Compound; Space group; Functional; Result; observed
Nb2VB2; P4/mbm; r²SCAN; "magnitude of CQ(V) 1.61 MHz; highest zero-field quadrupole resonance frequency of the V nuclei 0.345 MHz; principal EFG component Vzz at the B site -0.04 ×10²¹ V/m²"; -
AlAu4Cu3; No. 139; r²SCAN; "optical reflectivity R at 450 nm 46 %; optical reflectivity R at 550 nm 65 %; optical reflectivity R at 633 nm 85 %; optical reflectivity R at 650 nm 88 %"; -
Au15Ag2Ba2; No. 166; r²SCAN; "L* value 84; a* 4; yellowness (b*) 19; chroma (C*ab) 20"; -
Pt9Sc2Sb; No. 123; r²SCAN; "closest Sc–Pt contact distance 2.79 Å; nearest-neighbour Pt–Pt distance 2.81 Å; closest Pt–Sb contact distance 2.82 Å"; -
HfCu3Cs2F12; No. 166; r²SCAN; conduction-band effective mass parallel to the ab plane 2.5 m0; -
RaS2O7; P-1; r²SCAN; calculated min. direct gap (incl. SOC) 6.10 eV; -
In3Cu8Zr; No. 156; r²SCAN; "nearest-neighbour Cu–Cu distance 2.45 Å; closest Zr–Cu contact distance 2.90 Å; closest Cu–In contact distance 2.91 Å"; -
Pd5Sc3; No. 65; r²SCAN; ρ × λ (worst axis) 19.7 ×10⁻¹⁶ Ω m²; -
Ru3La2; No. 64; r²SCAN; "Drude plasma energy ħΩ_p 2.64 eV; Fermi velocity vF (rms) 3.63 ×10⁵ m/s; ρ0λ product 28.5 ×10⁻¹⁶ Ω m²; minimum plasma frequency 1.03 eV; largest intraband plasma frequency 3.31 eV; ρ0λ along the best axis 19.1 ×10⁻¹⁶ Ω m²"; -
Sr3La4O9; R3; r2SCAN+SOC; "valence-band spin-splitting energy 5 meV; linear-in-k valence-band spin-splitting parameter 0.10 eV Å; conduction-band spin splitting 0.00 meV"; -
Y3Cu9Zn2; Immm; r²SCAN; N(EF) 0.52 per eV per atom; -
SnSO4; No. 2; r2SCAN+rVV10; atomic volume 14.3 Å³ per atom; SnSO4 (Pnma): volume = 13.87 Å³/atom (diffraction)